Computed values

We ran GGA-PBEsol on TiFe₂SrO₆ in R32, no. 155 (cell parameters taken from SrAl₂TiO₆) and found that its calculated energy gap is 0.00 eV. When Ti₄HfC₂N₃ in R3m, no. 160 (biaxially strained by +0.5% in the (0001) plane) is calculated with r²SCAN, the calculated energy gap is 0.00 eV. We ran HSE06+D3(BJ) on Zn₂CdMgO₄ in P4/mmm, no. 123 and found that its calculated energy gap is 1.81 eV. We ran GGA-PBEsol on AgPt in P-6m2, no. 187 (+0.75% uniaxial strain parallel to [0001]) and found that its calculated energy gap is 0.00 eV. We ran DFT-LDA on GaAlAg₄La₂ in R-3m, no. 166 (cell parameters taken from La₂Ag₄PbGa) and found that its calculated energy gap is 0.00 eV. When Mg2Sb in I4/mmm is calculated with GGA-PBEsol, the calculated energy gap is 0.00 eV. We ran GGA-PBE on YSc2InN4 in Cm (+1.5% uniaxial strain along [100]) and found that its calculated energy gap is 0.69 eV. When BaSrHfTiO6 in F-43m (on the lattice of BaSrHfZrO6) is calculated with PW91, the calculated energy gap is 2.19 eV. We ran HSE on In7PAs6 in R3 and found that its calculated energy gap is 0.59 eV. When K₂TeCl₆ in Fm-3m, no. 225 is calculated with GGA-PBEsol, the calculated energy gap is 2.21 eV. We ran HSE06@PBE on Ta₂O₅ in Cmmm, no. 65 and found that its calculated energy gap is 3.94 eV. When Ta2O5 (phase not stated) is measured, the band gap is 4.0 eV. When cubic vacancy-ordered double perovskite SnRb₂I₆ (biaxially strained by +2.4% in the (001) plane) is calculated with PBE+D3(BJ) (remark: doubtful: the gap is so narrow that the bands may be crossed or inverted), the calculated energy gap is 0.14 eV. We ran HSEsol on 4H-SiC (initially P63mc) and found that its calculated energy gap is 3.11 eV. Experimentally, it has a band gap of 3.3 eV (4H, approximate). We ran r²SCAN on SnC in P6₃mc, no. 186 and found that its calculated energy gap is 1.07 eV. We ran HSE06@PBE on NbTaAg₂O₆ in R3, no. 146 (biaxially strained by -2% in the (0001) plane) and found that its calculated energy gap is 3.74 eV. We ran HSE on an ultrathin sheet of InSbTe₃ (remark: doubtful: the step to a band edge, which was taken from another method's bands, may not hold here) and found that its calculated energy gap is 0.00 eV. When ZnSiN₂ in P3m1, no. 156 (biaxially strained by +2.25% in the (0001) plane, cell otherwise fixed) is calculated with GLLB-SC, the calculated energy gap is 1.54 eV. We ran rVV10 on PtHfSe₄ in P2/m, no. 10 (biaxially strained by +1% in the (100) plane, cell otherwise fixed) (remark: doubtful: the gap is so narrow that the bands may be crossed or inverted) and found that its calculated energy gap is 0.11 eV. When WS₂ in P6₃/mmc, no. 194 (-1.2% uniaxial strain parallel to [11-20]) is calculated with GFN1-xTB (tight binding), the calculated energy gap is 1.84 eV. Experimentally, unstrained WS2 (P63/mmc) has a band gap of 1.35 eV (indirect). When ZnCdMg₂O₄ in Pm, no. 6 (biaxially strained by +2% in the (001) plane, cell otherwise fixed) is calculated with GGA-PBE, the calculated energy gap is 1.17 eV. We ran PBE+D3 on an ultrathin sheet of Ga₂STe₂ and found that its calculated energy gap is 0.00 eV. When Ti₂Zr₂HfN₅ in R-3m, no. 166 is calculated with DFT-LDA, the calculated energy gap is 0.00 eV. We ran r2SCAN0 on tetragonal AgI (biaxially strained by +3% in the (001) plane) and found that its calculated energy gap is 3.23 eV. As measured, unstrained AgI (phase not stated) has a band gap of 2.82 eV. We ran GW (G₀W₀@PBE) on ordered Sn₀.₂₅Si₀.₇₅C in P-43m, no. 215 (-3.6% uniaxial strain parallel to [111]) and found that its calculated energy gap is 2.24 eV. When Co₉TiTa₂ in P-3m1, no. 164 (-1.2% uniaxial strain parallel to [0001]) is calculated with GGA-PBE, the calculated energy gap is 0.00 eV. We ran HSEsol on CrMg₂SO₈ in Amm2, no. 38 and found that its calculated energy gap is 3.79 eV. When Pb₃Ba in R-3m, no. 166 (+2% uniaxial strain parallel to [0001]) is calculated with PBE+D3(BJ), the calculated energy gap is 0.00 eV. As measured, unstrained Pb3Ba (R-3m) has a band gap of 0 eV (a metal, no gap). When cubic HfO2 in Fm-3m is calculated with GW (G₀W₀@PBE), the calculated energy gap is 5.43 eV. In experiments on HfO2 (monoclinic, P21/c), the band gap is 5.7 eV. We ran HSE06+D3(BJ) on AlN in F-43m, no. 216 and found that its calculated energy gap is 4.56 eV. Experiment gives AlN (F-43m) a band gap of 5.34 eV (zinc blende, indirect). We ran GGA-PBEsol on GaAlNAs in R3m (+1.5% biaxial strain in the (0001) plane, other dimensions held) and found that its calculated energy gap is 0.00 eV. We ran PBEsol+D3(BJ) on InGaAsSb in P3m1, no. 156 (biaxially strained by -0.75% in the (0001) plane) and found that its calculated energy gap is 0.00 eV. We ran GFN1-xTB (tight binding) on SnGe6Si in R3m (+2% biaxial strain in the (11-20) plane) and found that its calculated energy gap is 0.00 eV.